DFT results

Calculations on Sn5Se7 (C2/m) with PET-OMat-S (machine-learned potential) yield a heat of formation of -0.4 eV atom⁻¹.
With r2SCAN+SOC, we obtain for Sc2AsSb (P6_3/mmc, No. 194) (remark: doubtful: it includes the strain energy of another functional's geometry) a heat of formation of -1.4 eV atom⁻¹.
Calculations on PbTaNO2 (Imma, No. 74) with BLYP (remark: doubtful: it includes the strain energy of another functional's geometry) yield a heat of formation of -1.8 eV atom⁻¹.
With PBEsol, we obtain for Fe4ZnGa3 (R-3m, No. 166) a heat of formation of -0.1 eV atom⁻¹.
With rev-vdW-DF2, we obtain for SnTe2 (P2_1/c, No. 14) a heat of formation of -0.1 eV atom⁻¹.
With PBEsol, we obtain for Pt4Se (P-42_1c, No. 114) a heat of formation of 0.1 eV atom⁻¹.
Calculations on HfTiO4 (Cmmm, No. 65) with SevenNet-0 (machine-learned potential) yield a heat of formation of -3.3 eV atom⁻¹. As measured, HfTiO4 (orthorhombic alpha-PbO2 type, disordered, Pbcn) has a formation enthalpy of -2034 kJ/mol, or -3.513 eV/atom (powder, 298 K, oxide-melt solution calorimetry with tabulated oxide enthalpies).
Calculations on MgTaRuPt (F-43m, No. 216) with LDA yield a heat of formation of -0.4 eV atom⁻¹.
Calculations on Mo2WIr3AlGe2 (Pm, No. 6) with SevenNet-0 (machine-learned potential) yield a heat of formation of -0.3 eV atom⁻¹.
Calculations on KBiSTe (R3m, No. 160) with RPA@r2SCAN (remark: doubtful: it includes the strain energy of another functional's geometry) yield a heat of formation of -0.8 eV atom⁻¹.
Calculations on NbCo2Al (P4/mmm, No. 123) with PBEsol yield a heat of formation of -0.4 eV atom⁻¹.
Calculations on BeHg3SeTe3 (Amm2, No. 38) with PBEsol yield a heat of formation of -0.2 eV atom⁻¹.
Calculations on Ca3Sc3Si2TaO14 (P321, No. 150) with r2SCAN yield a heat of formation of -3.5 eV atom⁻¹.
With r2SCAN+D3(BJ), we obtain for Sn4S4SeTe3 (P3m1, No. 156) a heat of formation of -0.3 eV atom⁻¹.
With r2SCAN, we obtain for WCoNi2Si5 (Imm2, No. 44) a heat of formation of -0.2 eV atom⁻¹.
With PBEsol, we obtain for TiWRuCo3 (R3m) a heat of formation of -0.1 eV atom⁻¹.
Calculations on Sc2SbSe (R-3m) with GAM yield a heat of formation of -0.7 eV atom⁻¹.
With PBEsol, we obtain for Rb2TaNbO6 (Imm2, No. 44) a heat of formation of -2.6 eV atom⁻¹.
Calculations on TaAu3 (Pmmn, No. 59) with PBEsol yield a heat of formation of -0.1 eV atom⁻¹.
With MACE-MPA-0 (machine-learned potential), we obtain for MnCoZrSi2 (I-4m2, No. 119) a heat of formation of -0.7 eV atom⁻¹.
Calculations on imiterite Ag2HgS2 with SOGGA yield a heat of formation of -0.1 eV atom⁻¹.
With PBEsol, we obtain for BeCd5S6 (P3m1) a heat of formation of -0.6 eV atom⁻¹.
With rev-vdW-DF2, we obtain for Ga2SeTe2 (R3m) a heat of formation of -0.2 eV atom⁻¹.
With r2SCAN, we obtain for SrCu2PF8 (P-1, No. 2) a heat of formation of -2.3 eV atom⁻¹.
With HSE06, we obtain for InAl3N2As2 (Cm) (remark: doubtful: it includes the strain energy of another functional's geometry) a heat of formation of -0.5 eV atom⁻¹.
With r2SCAN, we obtain for SrCd4Ge3 (P4/mmm, No. 123) a heat of formation of -0.2 eV atom⁻¹.
With PBEsol, we obtain for Co2Cu3Fe3 (Pm, No. 6) a heat of formation of 0.1 eV atom⁻¹.
Calculations on ScTaFeGe2 (C2/m) with MACE-MPA-0 (machine-learned potential) yield a heat of formation of -0.5 eV atom⁻¹.
With PBEsol, we obtain for Pt2S2SeTe (P2_1/m, No. 11) a heat of formation of -0.4 eV atom⁻¹.
Calculations on Au3Ni5 (I-4m2, No. 119) with MACE-MPA-0 (machine-learned potential) yield a heat of formation of 0.1 eV atom⁻¹.
With r2SCAN, we obtain for a sheet of Nb2MoS6 a heat of formation of -1.1 eV atom⁻¹.
Calculations on Li3AgI4 (Pc, No. 7) with HSE06 yield a heat of formation of -1.2 eV atom⁻¹.